With r2SCAN meta-GGA, we obtain for the scandium niobium silicide ScNbSi (space group P4/nmm) an E_form of -0.69 eV per atom.

With r2SCAN+rVV10, we obtain for Ga2Te3 (space group Cc) a net magnetic moment μ of 0.00 μB per atom.

With r2SCAN+U, we obtain for Ca3V2Si4O14 (space group C2/c) a net magnetic moment μ of 0.00 μB per atom.

With a fit to the RPA's screening (on r2SCAN's bands), we obtain for the yttrium zirconium oxide Y2Zr8O19 (space group P-4m2) a reciprocal screening length of 1.46 Å⁻¹.

With r2SCAN+rVV10, we obtain for BaSiSe3 (space group C2/m) a crystallographic density Dx of 4.72 g/cm³, a signed distance to the hull of all other phases (positive above) of 22 meV atom⁻¹ and a cohesive energy of 4.36 eV per atom.

Calculations on delafossite KErSe2 with GW (G₀W₀@r2SCAN) (remark: 4f levels left out) yield a theoretical band-gap energy of 3.58 eV.

Measurements on Dy3Ni6Al2 (Im-3m) find a volume of 16.12 Å³/atom (diffraction). Calculations on Dy3Ni6Al2 (space group Im-3m) with r2SCAN meta-GGA yield a cell volume per atom of 15.8 Å³/atom.

Calculations on the yttrium molybdenum oxide Y5Mo2O12 (space group C2/m) with r2SCAN meta-GGA yield a mean linear thermal expansion coefficient at 300 K within the full quasi-harmonic approximation (r2SCAN) of 7.2 ppm/K and a degree of cancellation of the positive thermal expansivity contribution by negative-γ phonon modes at T = 300 K (r2SCAN meta-GGA) of 1 %.

With r2SCAN+rVV10, we obtain for the indium tin telluride In2SnTe (space group I-42d) a theoretical Eg^dir of 0.12 eV.

With r2SCAN+DMFT at 600 K with a fixed double counting, we obtain for the manganese cobalt germanide Mn4Co11Ge5 (space group R-3m) a proportion of states on the magnetic ions at the poorer edge of the DMFT band gap, defined as 0 if the gap is absent or set by a broad band of 0.00 % and a DMFT average long-lived local moment per Mn atom of 3.38 μ_B.

With r2SCAN meta-GGA, we obtain for the (11-20) face of Fe-Co compound Fe6Co (space group R-3m) a vacuum work function of 4.92 eV.

With a photovoltaic cell's simulation (drift-diffusion, with HSE06's gap and AMSET on r2SCAN's bands), we obtain for InSb3Se6 (space group P2_1/m) a PCE under solar illumination of 0.744 %, a fill factor (FF) under sunlight of 34 %, a short-circuit photocurrent normalised to incident solar power of 341 mA/W and a Voc (solar illumination) of 0.06 V.